Simulation summary

Formula; Symmetry; System; Functional; Remark; Result; experimental value
Li5Cl4Br; I4/mmm; at p = 8 GPa; PBEsol; -; "unit-cell parameter a 3.444 Å; c-axis lattice parameter 24.27 Å; ρ 2.958 g/cm³; average distance from each atom to its closest neighbor 2.384 Å; minimum first-shell coordination distance d_min of Li 2.357 Å; longest Li–X distance (X = first-shell neighbor) 2.528 Å"; -
Pb2Sn4SSe5; Cm; -; GLLB-SC; -; me* 0.20 m_e; -
Cu2PbSnSe4; I-4; -; PBE; -; "ρ 5.777 g/cm³; average distance from each atom to its closest neighbor 2.545 Å; unit-cell parameter a 6.018 Å; c-axis lattice parameter 12.20 Å; ⟨d⟩ from the Sn site to its 4 NNs 2.643 Å"; -
Cd5ZnO6; Amm2; -; r2SCAN; -; volume per atom 14.6 A^3/atom; -
TiTaO4; Cmmm; on the lattice of YTaO4; r2SCAN; -; "average distance from each atom to its closest neighbor 2.078 Å; ⟨d⟩ from the Ti site to its 6 NNs 2.177 Å"; -
Sb2STe2; -; sheet; PBE0@PBE; doubtful; conduction band minimum below the vacuum level 4.55 eV; -
carborundum (SiC); P6_3mc; biaxial ε∥ = +1.6%, (0001) plane; PBE; doubtful: the result may have an error that comes from the set-up or the analysis; me* 0.47 m_e; unstrained SiC (alpha, wurtzite, P63mc): electron mass = 0.6 m_e (300 K)
TaWCu6; P4/mmm; -; r2SCAN; -; D(E) averaged from about 0.2 eV below to about 0.2 eV above EF 0.524 states/eV per atom; -
scandium orthotantalate (ScTaO4); Cmmm; at the lattice parameters of AlTaO4; PBE; -; "average distance from each atom to its closest neighbor 1.941 Å; ⟨d⟩ from the Sc site to its 6 NNs 2.005 Å"; -
In5NP3As; Imm2; -; GFN1-xTB (tight binding); -; "G_Hill 21.21 GPa; Hill Young's modulus EH 57.34 GPa; VRH Poisson's ratio 0.352; estimated Vickers hardness (empirical correlation) 3.202 GPa; aggregate compressional wave velocity VP 4.274 km s⁻¹; transverse elastic wave velocity in the polycrystal 2.043 km s⁻¹"; -
BST 50/50 (BaSrTi2O6); R3m; biaxial ε∥ = +2%, (0001) plane; r2SCANh; -; calculated minimum direct band gap 3.492 eV; BaSrTi2O6 (alloy, Pm-3m): smallest direct gap = 3.96 eV (film, optical transmittance)
Ru2GeSi; P2_1; biaxial ε∥ = +1%, (001) plane; PET-OMat-S (machine-learned potential); -; "energy relative to the unstrained structure 1.804 meV/atom; mean biaxial stress (tension positive) 2.057 GPa"; -
ditantalum pentoxide (Ta2O5); Cmmm; biaxial ε∥ = +2%, (100) plane; GW (G₀W₀@PBE); -; calculated minimum direct band gap 3.850 eV; unstrained Ta2O5 (Amm2): band gap = 4.0 eV (powder, diffuse reflectance)
GaBS2; P-6m2; biaxial ε∥ = -2.4%, (0001) plane; LDA; -; calculated minimum direct band gap 2.482 eV; -
HfCr; P-6m2; -; LAK; -; calculated VBM–CBM gap 0.00 eV; -
BiInSe2Te; -; atomically thin sheet, under an in-plane biaxial strain of +0.5%; PBEsol; -; "average distance from each atom to its closest neighbor 2.836 Å; vertical distance between the top and bottom atoms 6.915 Å; minimum first-shell coordination distance d_min of In 2.701 Å; longest In–X distance (X = first-shell neighbor) 2.701 Å"; -
Sr2NbZrO6; P4/mmm; at 10 GPa; PBEsol; -; D(E) averaged from about 0.2 eV below to about 0.2 eV above EF 0.193 states/eV per atom; -
NbTaC2; R-3m; at the lattice parameters of HfTaC2; PET-OMAD-S (machine-learned potential); -; lowest zone-centre optic mode frequency (negative when imaginary) 76.49 cm⁻¹; -
Li5SbO; F-43m; -; PBE+D3; -; harmonic mean of the directional hole effective masses 0.263 m_e; -
Pd5In3; Pbam; biaxial ε∥ = -0.5%, (010) plane; PET-OMat-S (machine-learned potential); -; volume per atom 17.1 A^3/atom; unstrained Pd5In3 (Pbam): volume = 16.35 Å³/atom (diffraction)
silver gallate (AgGaO2); P4/mmm; -; PBE+D3(BJ); doubtful; D(E) averaged from about 0.2 eV below to about 0.2 eV above EF 0.206 states/eV per atom; -
K2LiCoP2; Ibam; -; PBE; -; maximum local spin moment 0.010 μ_B; -
zinc-blende ZnSe; F-43m; -2.4% uniaxial strain along [110]; GLLB-SC; -; harmonic mean of the directional hole effective masses 0.278 m_e; unstrained ZnSe (F-43m): hole mass = 0.6 m_e (density-of-states)
SrSe2; I4/mmm; at the lattice parameters of CaSe2; LDA; without LO-TO splitting; maximum zone-center phonon frequency (no LO-TO splitting) 201 cm⁻¹; -
Hg2AuBi; F-43m; -; PET-OMat-S (machine-learned potential); -; E_f 0.15 eV atom⁻¹; -
In4SiO8; C2/m; -; WC; doubtful: it includes the strain energy of another functional's geometry; E_f -1.71 eV atom⁻¹; -
vacancy-ordered double perovskite rubidium hexachlorohafnate; -; -; PBEsol; -; calculated minimum direct band gap 4.091 eV; -
PtAgPb; Imma; +1.5% shear strain between [010] and [100]; LDA; -; "D(E) averaged from about 0.2 eV below to about 0.2 eV above EF 0.645 states/eV per atom; energy relative to the unstrained structure 0.253 meV/atom; τ 0.282 GPa"; -
HfTiV4H8; I-4; -; PET-OMAD-S (machine-learned potential); -; volume per atom 7.6 A^3/atom; -
TiMo; C2/m; uniaxial [001] strain of +1.5%; LDA; -; "unit-cell parameter a 9.903 Å; unit cell dimension b 3.082 Å; c-axis lattice parameter 6.426 Å; ρ 7.832 g/cm³; average distance from each atom to its closest neighbor 2.636 Å; minimum first-shell coordination distance d_min of Ti 2.626 Å"; -
TaMo; Cmmm; biaxial ε∥ = +1.6%, (001) plane; PBE; -; "D(E) averaged from about 0.2 eV below to about 0.2 eV above EF 0.727 states/eV per atom; average band velocity magnitude at EF 6.526 10⁵ m/s; energy relative to the unstrained structure 8.004 meV/atom; mean biaxial stress (tension positive) 4.624 GPa"; -
Sn2Ge5Pb; P3m1; -; LDA; doubtful: it includes the strain energy of another functional's geometry; E_f 0.17 eV atom⁻¹; -